Computed values

Calculations on the CuPt-ordered Ga0.5Al0.5As (11-20) surface (thickness t = 14.0 Å) with HSE06@PBE yield a computed smallest direct gap of 1.801 eV.
Calculations on orthorhombic Al2GaAsP2 (space group Imm2) with r2SCAN meta-GGA yield a polycrystalline shear modulus in the Voigt-Reuss-Hill approximation of 50.71 GPa and a polycrystalline Young's modulus (Hill) of 126.8 GPa.
With DFT-LDA, we obtain for m-ZrO2 a mean atomic volume of 11.4 A^3/atom. As measured, it has a volume of 11.74 Å³/atom (diffraction).
Calculations on a neutral vacant Au site (12-fold site) in gamma-brass Cd8Au5 (26-atom simulation cell) with PBE+D3(BJ) (remark: doubtful) yield a DOS near E_F (about ±0.4 eV) of 0.291 states/eV per atom.
With HSE06 hybrid DFT, we obtain for the tetragonal Al3As2Sb (100) surface (space group I-4m2) (thickness t = 8.3 Å) an E_vac − E_CBM of 3.95 eV.
Calculations on an isolated sheet of rhombohedral BiYSSe2 (space group R3m) (2-layer stack) with DFT-LDA (remark: doubtful) yield an ionization energy of 4.62 eV.
With DFT (PBE), we obtain for the hexagonal InCuS2 (11-20) surface (space group P63/mmc) (thickness t = 9.8 Å) a computed band-gap energy of 0.89 eV. Experimentally, bulk InCuS2 (phase not stated) has a band gap of 1.55 eV (77 K).
Calculations on a Sb substitutional on Ge (site 1 of 2) in tetragonal Si8C5Ge3 (space group P-4) (site fraction 1/6) with r2SCAN meta-GGA (remark: doubtful: it includes the strain energy of another functional's geometry) yield a substitution energy of 1.83 eV.
Calculations on a vanadium substitutional on Sn (site 2 of 2) in rhombohedral Sn2CdMgO6 (space group R3) (site fraction 1/8) with DFT (PBE) yield a cell parameter a of 5.426 Å, a lattice parameter c of 14.62 Å, a mean distance between the dopant and its 6 nearest neighbours of 1.981 Å and a change in cell volume per atom of -1.258 %.
Calculations on the orthorhombic PdPtGeSi (100) surface (space group Pmn21) (thickness t = 5.4 Å) with r²SCAN+rVV10 yield a DOS near E_F (about ±0.2 eV) of 0.460 states/eV per atom.
With DFT (PBEsol), we obtain for tetragonal NaGe5 (space group P-421m) a DOS near E_F (about ±0.4 eV) of 0.200 states/eV per atom.
With PBE+D3(BJ), we obtain for the chalcopyrite MgSiN2 (110) surface (thickness t = 4.9 Å) an E_vac − E_CBM of 3.10 eV.
With DFT-LDA, we obtain for an Al substitutional on Si (next to 4 Si) in trigonal ordered Si0.5Ge0.375Sn0.125 (space group P3m1) (6.25% Al doping) a DOS near E_F (about ±0.4 eV) of 0.093 states/eV per atom.
Calculations on tetragonal CdPtY (space group I4mm) with PET-OMat-S (machine-learned potential) yield a compression modulus of 84 GPa.
With DFT (PBEsol), we obtain for orthorhombic Ru2TiTa (space group Pmma) a mean atomic volume of 14.8 A^3/atom.
Calculations on a neutral Se-on-Pt antisite in 1T-PtSe2 (27-atom supercell at +1.5% equibiaxial strain parallel to (0001), Pt-rich growth conditions) with PET-OMAD-S (machine-learned potential) (remark: doubtful: it includes the strain energy of another functional's geometry) yield a defect formation enthalpy ΔH_f of 2.06 eV.
With SCAN, we obtain for the (001) surface of galena (PbS) (thickness t = 15.0 Å) (remark: doubtful: it includes the strain energy of another functional's geometry) an E_surf of 0.26 J/m^2.
Calculations on a neutral Ga vacancy in zinc-blende GaP (space group F-43m) (32-atom cell, Ga-rich) with PET-OMat-S+D3(BJ) (machine-learned potential) yield a defect formation enthalpy ΔH_f of 4.38 eV.
Calculations on orthorhombic In3P2As (space group Imm2) with PET-OMat-S (machine-learned potential) yield a compression modulus of 54 GPa.
With r2SCAN meta-GGA, we obtain for neutral H at an interstitial site in spinel Al2CdO4 (space group Fd-3m) (28-atom simulation cell) a computed largest eigenvalue gap in the neighborhood of the Fermi level of 3.012 eV and a computed E_LUMO − E_HOMO of 0.000 eV.
With DFT (PBEsol), we obtain for the orthorhombic RbCsSiBrI5 (010) surface (space group Imm2) (thickness t = 11.9 Å) an average distance from each atom to its closest neighbor of 2.865 Å, a z_max − z_min of the slab's atomic positions of 11.62 Å and a shortest nearest-neighbor distance of 2.410 Å.
Calculations on a sheet of BiSbTeSe2 with WC (remark: doubtful) yield an ionization energy of 5.37 eV.
Calculations on an isolated sheet of monoclinic Sn3S2Se4 (space group Cm) (2-layer stack) with PBE+D3(BJ) yield an average distance from each atom to its closest neighbor of 2.651 Å, a geometric thickness (center to center of the outermost atoms) of 9.200 Å and an avg. interlayer spacing of 5.962 Å.
With DFT (PBE), we obtain for the monoclinic ordered Ge0.25Si0.75 (010) surface (space group P21/m) (5.8 Å thick hydrogen-passivated film) a slab thickness between the outermost non-H nuclei of 3.960 Å and a shortest distance between non-H atoms of 2.353 Å.